DFT results

r2SCAN run on ordered Hf0.5Zr0.5O2 (P21/c, #14) finished: ω_max = 790 1/cm, DOS-weighted average phonon frequency ωav = 350 1/cm, θD (from mean phonon frequency) = 672 K, max. phononic bandgap width = 53 1/cm, zero-point vibrational energy = 65.2 meV per atom, constant-volume specific heat (Cv, 298 K) = 0.346 J g⁻¹ K⁻¹
r2SCAN run on CaAu (Cmcm, #63) finished: ω_max = 195 1/cm, DOS-weighted average phonon frequency ωav = 110 1/cm, θD (from mean phonon frequency) = 211 K, max. phononic bandgap width = 30 1/cm, zero-point vibrational energy = 20.5 meV per atom, constant-volume specific heat (Cv, 298 K) = 0.205 J g⁻¹ K⁻¹
r2SCAN run on TbCuB5O10 (Ibam, #72) finished: ω_max = 1538 1/cm, ωLO,max at Γ = 1523 1/cm, DOS-weighted average phonon frequency ωav = 604 1/cm, θD (from mean phonon frequency) = 1159 K, max. phononic bandgap width = 121 1/cm, zero-point vibrational energy = 112.4 meV per atom
r2SCAN run on β-ReO2 (remark: may be too low, without LO-TO splitting) finished: ω_max = 812 1/cm
r2SCAN run on Ba4Nb3O10 (I4/mmm) (remark: may be too low, without LO-TO splitting) finished: ω_max = 659 1/cm
r2SCAN run on marcasite-type RuAs2 (Pnnm) finished: ω_max = 311 1/cm, ωLO,max at Γ = 311 1/cm, DOS-weighted average phonon frequency ωav = 209 1/cm, θD (from mean phonon frequency) = 401 K, max. phononic bandgap width = 0 1/cm, zero-point vibrational energy = 38.9 meV per atom
r2SCAN run on CsK2PdF5 (P4/mbm) finished: ω_max = 571 1/cm, ωLO,max at Γ = 570 1/cm, DOS-weighted average phonon frequency ωav = 195 1/cm, θD (from mean phonon frequency) = 374 K, max. phononic bandgap width = 216 1/cm, zero-point vibrational energy = 36.3 meV per atom
r2SCAN+U run on ScAlV2O6 (P1) finished: ω_max = 718 1/cm, ωLO,max at Γ = 718 1/cm, DOS-weighted average phonon frequency ωav = 403 1/cm, θD (from mean phonon frequency) = 774 K, max. phononic bandgap width = 0 1/cm, zero-point vibrational energy = 75.0 meV per atom
r2SCAN run on MgCdO2 (Cm) finished: ω_max = 630 1/cm, ωLO,max at Γ = 630 1/cm, DOS-weighted average phonon frequency ωav = 329 1/cm, θD (from mean phonon frequency) = 631 K, max. phononic bandgap width = 0 1/cm, zero-point vibrational energy = 61.2 meV per atom
r2SCAN run on Na2ZnGe2S6 (Cc, #9) finished: ω_max = 447 1/cm, ωLO,max at Γ = 443 1/cm, DOS-weighted average phonon frequency ωav = 207 1/cm, θD (from mean phonon frequency) = 397 K, max. phononic bandgap width = 33 1/cm, zero-point vibrational energy = 38.5 meV per atom
r2SCAN run on Cu2Ge(PO4)2(OH)2·4H2O (P21/c, #14) finished: ω_max = 3773 1/cm, ωLO,max at Γ = 3773 1/cm, DOS-weighted average phonon frequency ωav = 881 1/cm, θD (from mean phonon frequency) = 1691 K, max. phononic bandgap width = 1553 1/cm, zero-point vibrational energy = 163.9 meV per atom
r2SCAN run on Ba3Rh2O9 (R-3c, #167) finished: ω_max = 728 1/cm, DOS-weighted average phonon frequency ωav = 309 1/cm, θD (from mean phonon frequency) = 593 K, max. phononic bandgap width = 97 1/cm, zero-point vibrational energy = 57.5 meV per atom, constant-volume specific heat (Cv, 298 K) = 0.369 J g⁻¹ K⁻¹
r2SCAN+rVV10 run on defect chalcopyrite CdIn2Te4 (I-4) finished: ω_max = 185 1/cm, ωLO,max at Γ = 185 1/cm, DOS-weighted average phonon frequency ωav = 105 1/cm, θD (from mean phonon frequency) = 201 K, max. phononic bandgap width = 11 1/cm, zero-point vibrational energy = 19.5 meV per atom
r2SCAN run on KLiPO3F·H2O (P21/c, #14) finished: ω_max = 3493 1/cm, ωLO,max at Γ = 3493 1/cm, DOS-weighted average phonon frequency ωav = 679 1/cm, θD (from mean phonon frequency) = 1303 K, max. phononic bandgap width = 1699 1/cm, zero-point vibrational energy = 126.3 meV per atom
r2SCAN run on CuNb(PO4)2 (P21/m, #11) finished: ω_max = 1282 1/cm, ωLO,max at Γ = 1282 1/cm, DOS-weighted average phonon frequency ωav = 477 1/cm, θD (from mean phonon frequency) = 915 K, max. phononic bandgap width = 248 1/cm, zero-point vibrational energy = 88.7 meV per atom
r2SCAN run on Mg2SiO4 (Cmc21, #36) finished: ω_max = 931 1/cm, ωLO,max at Γ = 931 1/cm, DOS-weighted average phonon frequency ωav = 460 1/cm, θD (from mean phonon frequency) = 882 K, max. phononic bandgap width = 0 1/cm, zero-point vibrational energy = 85.5 meV per atom; vs lab value: Mg2SiO4 (forsterite, Pnma): Debye temperature 760 K (approximate value)
r2SCAN+rVV10 run on GeSeS (Pmm2, #25) (remark: may be too low, without LO-TO splitting) finished: ω_max = 423 1/cm
r2SCAN+rVV10 run on PtSe2F (P-1, #2) finished: ω_max = 504 1/cm, ωLO,max at Γ = 504 1/cm, DOS-weighted average phonon frequency ωav = 183 1/cm, θD (from mean phonon frequency) = 351 K, max. phononic bandgap width = 204 1/cm, zero-point vibrational energy = 34.0 meV per atom
r2SCAN run on La3Si2O8Cl (C2/c, #15) finished: ω_max = 1027 1/cm, ωLO,max at Γ = 1027 1/cm, DOS-weighted average phonon frequency ωav = 384 1/cm, θD (from mean phonon frequency) = 737 K, max. phononic bandgap width = 247 1/cm, zero-point vibrational energy = 71.4 meV per atom
r2SCAN run on CsCrP2S7 (C2, #5) finished: ω_max = 626 1/cm, ωLO,max at Γ = 615 1/cm, DOS-weighted average phonon frequency ωav = 254 1/cm, θD (from mean phonon frequency) = 488 K, max. phononic bandgap width = 57 1/cm, zero-point vibrational energy = 47.3 meV per atom
r2SCAN run on Fe3Co3Si2 (R3m) finished: ω_max = 373 1/cm, DOS-weighted average phonon frequency ωav = 259 1/cm, θD (from mean phonon frequency) = 497 K, max. phononic bandgap width = 18 1/cm, zero-point vibrational energy = 48.2 meV per atom, constant-volume specific heat (Cv, 298 K) = 0.435 J g⁻¹ K⁻¹
r2SCAN+U run on NiMnFeO4 (Imma, #74) (remark: has imaginary modes; may be too low, without LO-TO splitting) finished: ω_max = 699 1/cm
r2SCAN+U run on ZnMnSnO4 (P4122, #91) finished: ω_max = 653 1/cm, DOS-weighted average phonon frequency ωav = 331 1/cm, θD (from mean phonon frequency) = 634 K, max. phononic bandgap width = 0 1/cm, zero-point vibrational energy = 61.5 meV per atom, constant-volume specific heat (Cv, 298 K) = 0.456 J g⁻¹ K⁻¹
r2SCAN run on KSn(SO4)F (P-1, #2) finished: ω_max = 1219 1/cm, ωLO,max at Γ = 1218 1/cm, DOS-weighted average phonon frequency ωav = 383 1/cm, θD (from mean phonon frequency) = 735 K, max. phononic bandgap width = 325 1/cm, zero-point vibrational energy = 71.2 meV per atom
r2SCAN+rVV10 run on Ac2NI2Cl (Ibam, #72) finished: ω_max = 518 1/cm, DOS-weighted average phonon frequency ωav = 155 1/cm, θD (from mean phonon frequency) = 296 K, max. phononic bandgap width = 80 1/cm, zero-point vibrational energy = 28.7 meV per atom, constant-volume specific heat (Cv, 298 K) = 0.184 J g⁻¹ K⁻¹
r2SCAN run on ordered Mg0.75Hg0.25S (P-43m, #215) finished: ω_max = 406 1/cm, ωLO,max at Γ = 406 1/cm, DOS-weighted average phonon frequency ωav = 223 1/cm, θD (from mean phonon frequency) = 428 K, max. phononic bandgap width = 19 1/cm, zero-point vibrational energy = 41.5 meV per atom
r2SCAN+U run on InV(PO4)2 (C2/m, #12) finished: ω_max = 1175 1/cm, ωLO,max at Γ = 1169 1/cm, DOS-weighted average phonon frequency ωav = 495 1/cm, θD (from mean phonon frequency) = 950 K, max. phononic bandgap width = 188 1/cm, zero-point vibrational energy = 92.1 meV per atom
r2SCAN run on Ag2ScGaS4 (I-4) finished: ω_max = 410 1/cm, ωLO,max at Γ = 410 1/cm, DOS-weighted average phonon frequency ωav = 190 1/cm, θD (from mean phonon frequency) = 365 K, max. phononic bandgap width = 35 1/cm, zero-point vibrational energy = 35.4 meV per atom
r2SCAN+rVV10 run on WTeSe (P-6m2, #187) finished: ω_max = 297 1/cm, DOS-weighted average phonon frequency ωav = 165 1/cm, θD (from mean phonon frequency) = 317 K, max. phononic bandgap width = 0 1/cm, zero-point vibrational energy = 30.8 meV per atom, constant-volume specific heat (Cv, 298 K) = 0.181 J g⁻¹ K⁻¹
r2SCAN run on Ba3InRhO6 (R-3c, #167) finished: ω_max = 564 1/cm, ωLO,max at Γ = 564 1/cm, DOS-weighted average phonon frequency ωav = 270 1/cm, θD (from mean phonon frequency) = 518 K, max. phononic bandgap width = 0 1/cm, zero-point vibrational energy = 50.2 meV per atom
r2SCAN run on AgCuIn2Sn2S8 (Imm2, #44) finished: ω_max = 372 1/cm, DOS-weighted average phonon frequency ωav = 191 1/cm, θD (from mean phonon frequency) = 367 K, max. phononic bandgap width = 13 1/cm, zero-point vibrational energy = 35.5 meV per atom, constant-volume specific heat (Cv, 298 K) = 0.358 J g⁻¹ K⁻¹
r2SCAN run on SrSn4 (Cmcm, #63) finished: ω_max = 154 1/cm, DOS-weighted average phonon frequency ωav = 83 1/cm, θD (from mean phonon frequency) = 159 K, max. phononic bandgap width = 13 1/cm, zero-point vibrational energy = 15.4 meV per atom, constant-volume specific heat (Cv, 298 K) = 0.218 J g⁻¹ K⁻¹; vs lab value: Debye temperature 170 K (roughly, from the low-temperature heat capacity, on a single crystal)